Q: What does LAK give for SiGe7 (space group P3m1)?
A: The ΔE_f is 0.0 eV atom⁻¹.

When unstrained MnPS1.5Se1.5 (alloy, layered rhombohedral, MnPSe3 type, R-3) is measured, the ordered moment is 4.37 μB (for Mn, 15 K, neutron magnetic PDF).
Q: What does rev-vdW-DF2 give for Mn2P2S3Se3 (space group R3) (+0.5% biaxial strain in the (0001) plane)?
A: The largest on-site spin moment is 4.150 Bohr magnetons, the energy difference ΔE with respect to the unstrained lattice is 0.355 meV/atom and the average in-plane normal stress (+ tensile, − compressive) is 0.605 GPa.

In experiments on unstrained MgGeO3 (Pbca), the optical gap is 5.68 eV (polycrystal, 295 K, diffuse reflectance).
Q: What does PBE+D3 give for rhombohedral MgGeO₃ (magnesium metagermanate) (space group R32) ((112̄0) in-plane biaxial strain of +0.8%)?
A: The theoretical VBM–CBM gap is 2.9 eV.

Q: What does DFT-PBEsol give for cubic Ag1 In1 Pd1 Re1 (space group F4̄3m) (remark: doubtful: the cell is unstable against strain in DFT)?
A: The elastic stiffness c11 is 150.3 GPa, the elastic stiffness c12 is 175.7 GPa and the elastic stiffness c44 is 90.51 GPa.

Task: estimate the PBE+D3(BJ) result for rhombohedral Bi2 S1 Te2 (space group R3̄m) (+3.6% equibiaxial strain in (0001), other strain components zero) (remark: without LO-TO splitting).
Answer: highest-frequency Γ mode without LO–TO splitting 183 cm-1

Q: What does PBE0 give for tetragonal Ge1 O4 Zr1 (space group P4̄m2) (using the HfZrO₄ cell parameters)?
A: The theoretical VBM–CBM gap is 2.2 eV.

Q: What does DFT-PBEsol give for cubic Bi1 Co1 Zr1 (space group F4̄3m) ([110] axis strained uniaxially by +0.75%)?
A: The cell volume per atom is 19 Å^3/atom.

Task: estimate the rigid-ion Morse (force field) result for orthorhombic Ge2 O8 Si1 Sn1 (space group Cmm2) (remark: without LO-TO splitting).
Answer: highest-frequency Γ mode without LO–TO splitting 965 cm-1

Task: estimate the PBE+D3(BJ) result for orthorhombic LiHS (lithium hydrosulfide) (space group Pmc2₁) (uniaxial ε_[010] = -3%, ε_⊥ = 0).
Answer: theoretical VBM–CBM gap 3.4 eV

Task: estimate the DFT-PBE result for monoclinic N4 O1 S1 Ti4 (space group Cm) (+1.5% shear, axes [100] and [010]).
Answer: mean NN distance 1.921 angstrom, shortest N–neighbor distance in the first coordination shell 1.904 angstrom and longest N–neighbour distance in the first coordination sphere 1.938 angstrom

Task: estimate the MACE-MPA-0 (machine-learned potential) result for monoclinic C1 N3 Ti4 (space group C2/m).
Answer: lowest Γ-point phonon frequency excluding acoustic modes (imaginary reported as negative) 175.7 cm-1

Q: What does PBE+D3(BJ) give for TiSn2S6 (space group P-3m1)?
A: The ΔE_f is -0.8 eV atom⁻¹.